First-principles data

Task: estimate the DFT (r2SCAN) result for RhPd2 (space group P4/nmm).
Answer: volume per atom 14.5 Å³/atom

Task: estimate the DFT (r2SCAN) result for Al₂MoO₆ (space group P2₁/c, No. 14).
Answer: volume per atom 10.1 Å³/atom

Q: What does r2SCAN+U give for Ni₂WO₆ (space group P-3, No. 147)?
A: The volume per atom is 12.0 Å³/atom.

Q: What does DFT (r2SCAN) give for Ni₄Pd₄Cu (space group I4/mmm, No. 139)?
A: The volume per atom is 12.7 Å³/atom.

Task: estimate the r2SCAN+U result for Mn₃In₃F₁₁ (space group P1, No. 1).
Answer: volume per atom 14.9 Å³/atom

Q: What does DFT (r2SCAN) give for ZrBe₄C₃ (space group R-3m, No. 166)?
A: The volume per atom is 8.4 Å³/atom.

Q: What does DFT (r2SCAN) give for Ti₆MnGe (space group P-4m2, No. 115)?
A: The volume per atom is 16.2 Å³/atom.

Task: estimate the r2SCAN+rVV10 result for ordered Bi₂Te₀.₅S₂.₅ (space group Pmn2₁, No. 31).
Answer: volume per atom 26.7 Å³/atom

Q: What does r2SCAN+rVV10 give for Zn₂OSe (space group P2₁/c, No. 14)?
A: The volume per atom is 17.2 Å³/atom.

Task: estimate the DFT (r2SCAN) result for U₂IrZn₃ (space group Cmcm, No. 63).
Answer: volume per atom 19.3 Å³/atom

Q: What does r2SCAN+U give for RuWO4 (space group I41md)?
A: The volume per atom is 10.9 Å³/atom.

Q: What does DFT (r2SCAN) give for Ca₂Cu₅Co₄AuGe₄O₂₄ (space group P2/m, No. 10)?
A: The volume per atom is 9.3 Å³/atom.

Task: estimate the r2SCAN+rVV10 result for ordered Hg₀.₄Cd₀.₆Se (space group R-3m, No. 166).
Answer: volume per atom 25.0 Å³/atom

Task: estimate the r2SCAN+rVV10 result for AgInZrTe₄ (space group Cm, No. 8).
Answer: volume per atom 32.4 Å³/atom

Q: What does r2SCAN+rVV10 give for ZrO2 (space group P21/m) (no spin)?
A: The volume per atom is 11.7 Å³/atom.
In experiments on ZrO2 (P21/c), the volume is 11.73 Å³/atom (298 K, diffraction).

Q: What does DFT (r2SCAN) give for Ba2AgC (space group P-1)?
A: The volume per atom is 35.1 Å³/atom.